Simulation summary

At the GGA-PBE level, HfSi₂N₄ (space group #160) (-3% biaxial strain in the (11-20) plane, other dimensions held) shows an electron band mass of 0.49 m0.
At the LDA level, a nanosheet of Ta₂PdS₆ shows an average DOS within approximately ±0.2 eV of the Fermi level of 0.151 states/eV per atom.
At the r²SCAN level, Sr2TaTiO6 (space group Fm-3m) shows a density of states at the Fermi level of 0.213 states/eV per atom.
According to GGA-PBE, FeB₃C (space group #14) has an enthalpy of formation of 0.12 eV/atom.
According to MS2, NbTaW₂ (space group #123) has a volume per atom of 16.5 Å3/atom.
According to SCAN, face-centered cubic Pt has a volume per atom of 14.8 Å3/atom. In the lab, it shows a volume of 15.09 Å³/atom (diffraction).
At the GGA-PBEsol level, C15 Pt2La (space group Fd-3m) shows a volume per atom of 19.3 Å3/atom. In the lab, Pt2La (Fd-3m) shows a volume of 19.63 Å³/atom (diffraction).
At the GGA-PBE level, Mg₃MnTe₄ (space group #115) (+2.25% biaxial strain in the (001) plane) shows a calculated energy band gap of 1.68 eV.
According to GGA-PBE, NaO (space group Immm) (-1.2% biaxial strain in the (010) plane) (remark: without LO-TO splitting) has a top zone-centre optical mode of 828 1/cm. When unstrained NaO (P-62m) is measured, the highest zone-centre phonon is 794 cm⁻¹ (powder, Raman).
At the GGA-PBE level, Hf₄Ni₃As₈ (space group #115) shows a net spin moment of 0.00 μ_B/atom.
At the GGA-PBEsol level, Y₃ScAl₂N₆ (space group #47) shows an electron band mass of 0.20 m0.
According to r²SCAN, zinc-blende InSb has a volume per atom of 35.3 Å3/atom. As measured, InSb (F-43m) has a volume of 33.98 Å³/atom (diffraction).
At the rigid-ion Morse (force field) level, LiNbO3-type MnSnO₃ shows a volume per atom of 11.8 Å3/atom. In experiments on MnSnO3 (R-3), the volume is 12.02 Å³/atom (diffraction).
At the GGA-PBE level, a nanosheet of MoTe₂ (+1.2% biaxial strain in its plane) shows a strain energy of 2.936 meV per atom and an average in-plane stress (tensile positive) of 1.174 N/m.
At the r²SCAN level, Nb4CN3 (space group Cmmm) shows a lattice parameter a of 6.268 Å, a b of 8.864 Å, a cell length c of 3.144 Å, a density of 8.094 g/cm3, an avg. NN distance r_NN of 2.181 Å and a min. N–1NN distance of 2.218 Å.
According to EAM (force field), Ag3Cu3Al2 (space group R-3m) has a C11 of 120.8 GPa, a C12 of 76.76 GPa, a C13 of 60.13 GPa, a C33 of 153.1 GPa and a C44 of 6.31 GPa.
According to PBE+U, TlNiO₂ (space group #194) has a highest spin magnetic moment among all atomic sites of 1.720 μ_B.
At the rev-vdW-DF2 level, TaW3S7Se (space group P3m1) (-1.5% biaxial strain in the (0001) plane) shows a volume per atom of 18.3 Å3/atom.
At the GFN1-xTB (tight binding) level, WSSe (space group Cm) (+1.6% biaxial strain in the (100) plane) shows an electron band mass of 0.66 m0.
At the GGA-PBEsol level, La3Sc3Tl2C2 (space group P-4m2) (+3% biaxial strain in the (001) plane, other dimensions held) shows an avg. NN distance r_NN of 2.600 Å, a min. Tl–1NN distance of 3.301 Å and a longest Tl bond length in the first coordination shell of 3.678 Å.
According to optB88-vdW, Sn₂CGe (space group #160) has an average DOS within approximately ±0.2 eV of the Fermi level of 0.187 states/eV per atom and a mean Fermi velocity ⟨v_F⟩ of 4.450 10⁵ m/s.
According to LDA, GeSi₅ (space group #10) (at 3 GPa) has a lowest ω_opt(Γ) (< 0 if imaginary) of 77.54 1/cm.
According to GGA-PBE, In₃GaAs₂Sb₂ (space group #115) has a volume per atom of 31.4 Å3/atom.
According to LDA, InGa₃Se₂S₂ (space group #156) (+3% uniaxial strain along [1-100]) has a calculated smallest direct gap of 0.595 eV.
At the PBE+D3(BJ) level, Co₂SSe (space group #99) (on the lattice of Fe2SSe) shows an avg. NN distance r_NN of 2.199 Å and an average nearest-neighbor distance at the 8-coordinate Co site of 2.395 Å.
According to GGA-PBEsol, cubic Rb₂Se has a volume per atom of 42.0 Å3/atom. In the lab, Rb2Se (Fm-3m) shows a volume of 42.97 Å³/atom (diffraction).
At the GGA-PBE level, YLuSi₂O₇ (space group #5) (remark: doubtful) shows a hole effective mass (harmonic mean over directions) of 2.646 m0.
According to PBE+D3(BJ), ZrPCl (space group #156) has a lowest ω_opt(Γ) (< 0 if imaginary) of 132.8 1/cm, an average ε_∞ of 9.933 and a direction-averaged n(0) of 3.152.
At the SevenNet-0 (machine-learned potential) level, Pt₄Ni₄GeSi₇ (space group #6) (remark: without LO-TO splitting) shows a top zone-centre optical mode of 363 1/cm.
According to SevenNet-l3i5 (machine-learned potential), Ge₂As₂STe₄ (space group #8) has a volume per atom of 27.9 Å3/atom.
According to PET-OMAD-S (machine-learned potential), MoAlN₂ (space group #123) has a bulk elastic modulus of 313 GPa.
At the rev-vdW-DF2 level, Ga₃B₃N₄As₂ (space group #156) (on the lattice of Ga3B3N4P2) shows an average DOS within approximately ±0.4 eV of the Fermi level of 0.320 states/eV per atom.